HSEsol run on Nb4Mo3Pt (Pmmm, no. 47) finished: DOS near EF (about ±0.4 eV) = 0.508 states/eV per atom
PET-OMat-S (machine-learned potential) run on NbAu4 (I4/m, no. 87) finished: volume = 17.8 Å³ per atom
r2SCAN run on In2AlN3 (P3m1, no. 156), under biaxial strain of -3% in the (0001) plane finished: volume = 13.2 Å³ per atom
LDA run on Hf2MnFeRu4 (I4/mmm) finished: DOS near EF (about ±0.2 eV) = 0.846 states/eV per atom, DOS spin polarization near EF = 4.18 %, maximum spin magnetic moment on a single atom = 2.950 μ_B
HSE06 run on Sc2AsBi (P63/mmc), at 1.5 GPa finished: computed band gap = 0.00 eV
evGW@r2SCAN run on InGa5As6 (P31m, no. 157) finished: computed band gap = 1.25 eV
LAK run on NaCuAl2O4 (R-3m), 1 + 1 superlattice finished: median optical transition energy = 10.99 eV
MACE-MPA-0 (machine-learned potential) run on BaAuAlGe2 (I4mm, no. 107) finished: elastic constant C44 = 31.48 GPa, Poisson's ratio (Voigt–Reuss–Hill average) = 0.316, polycrystalline longitudinal sound velocity = 3.418 km s⁻¹, polycrystalline transverse sound velocity = 1.774 km s⁻¹, elastic-constant Debye temperature TD = 206.5 K
PBEsol run on LuSc3S4F4 (I4mm, no. 107) finished: lowest optical-branch frequency at the BZ center (negative for an imaginary mode) = 97.83 cm-1
r2SCAN run on high-pressure clinoenstatite (magnesium metasilicate), under biaxial strain of -0.75% in the (001) plane finished: volume = 10.0 Å³ per atom; vs experimental value: unstrained MgSiO3 (Pbca): volume 10.41 Å³/atom (diffraction)
PBEsol run on Mg6La4LiAg (Fmm2) finished: elastic-constant Debye temperature TD = 244.6 K
PET-OMAD-S (machine-learned potential) run on In2AlNAs2 (Cm, no. 8) (remark: without LO-TO splitting) finished: ω_max(Γ) = 670 cm-1
HSEsol run on SnGe (Pmna), +2% uniaxial strain along [010] finished: lowest optical-branch frequency at the BZ center (negative for an imaginary mode) = 38.59 cm-1
LDA run on La4As (Pm-3m, no. 221) finished: DOS near EF (about ±0.2 eV) = 1.799 states/eV per atom
HSE06+D3 run on Hf2S3Se (Pm), -2.25% biaxial strain in the (100) plane finished: computed band gap = 1.17 eV
r2SCAN run on Mg4HgZnO6 (C2/m, no. 12) finished: volume = 10.3 Å³ per atom
HSE06+D3(BJ) run on In2Ga2S3Se (Cm, no. 8), +3% (100) biaxial strain, out-of-plane dimension fixed (remark: without LO-TO splitting) finished: ω_max(Γ) = 332 cm-1
SevenNet-l3i5 (machine-learned potential) run on CaLaZn (I4mm, no. 107) finished: E_f = -0.20 eV atom⁻¹
r2SCAN run on La2AsTe (P4/mmm, no. 123) finished: DOS near EF (about ±0.2 eV) = 0.400 states/eV per atom, Fermi-surface average of vF = 6.718 10⁵ m/s, Voigt–Reuss–Hill shear modulus = 36.11 GPa, Hill Young's modulus EH = 91.40 GPa, elastic constant C11 = 111.7 GPa, elastic constant C12 = 65.36 GPa
LDA run on CrSnO2 (P63/mmc), -0.75% biaxial strain in the (11-20) plane finished: magnetic moment = 0.73 μB/atom
vdW-DF-C09 run on LiSnSb (P3m1) (remark: doubtful: it relaxed to a cell whose proportions differ from the given one's by over 8%; without LO-TO splitting) finished: ω_max(Γ) = 221 cm-1
HSE06 run on Rb2YBiTe4 (P2/m, no. 10) finished: computed lowest direct bandgap = 2.224 eV
HSE06 run on MgCuAl (Imma, no. 74) finished: lowest optical-branch frequency at the BZ center (negative for an imaginary mode) = 97.16 cm-1
PBEsol run on KNaHfF6 (P312) (remark: doubtful: two programs disagree under PBEsol) finished: E_f = -3.40 eV atom⁻¹
r2SCAN run on silver aluminum disulfide (R-3m, no. 166) finished: E_f = -0.88 eV atom⁻¹
AM05 run on SrAuP (P-6m2, no. 187) finished: E_f = -0.90 eV atom⁻¹
PET-MAD-S 1.6 (machine-learned potential) run on Sn2PbSiO8 (Imm2, no. 44) (remark: without LO-TO splitting) finished: ω_max(Γ) = 797 cm-1
HSE06+D3 run on B2BrI5 (Pm) finished: lattice parameter along the a axis = 7.139 Å, lattice constant b = 7.670 Å, length of lattice vector c = 7.176 Å, density ρ = 3.581 g/cm³, mean NN distance = 2.057 Å, cell angle beta (conventional cell) = 119.7 degrees
r2SCAN run on Fe2Co4NiPtB4 (Amm2, no. 38) finished: DOS near EF (about ±0.4 eV) = 0.543 states/eV per atom, DOS spin polarization near EF = -55.42 %, largest normal-mode wavenumber at the simulation cell's Brillouin-zone center = 544.7 cm-1, maximum spin magnetic moment on a single atom = 2.830 μ_B
HSE06 run on SrHg2Al2 (I4/mmm, no. 139) finished: E_f = -0.35 eV atom⁻¹
DD-r2SCANH run on Rb2KTlI4 (P2/m, no. 10) finished: computed lowest direct bandgap = 5.609 eV
HSE12s run on Be2Cd2STe3 (Pmm2, no. 25) finished: computed band gap = 1.93 eV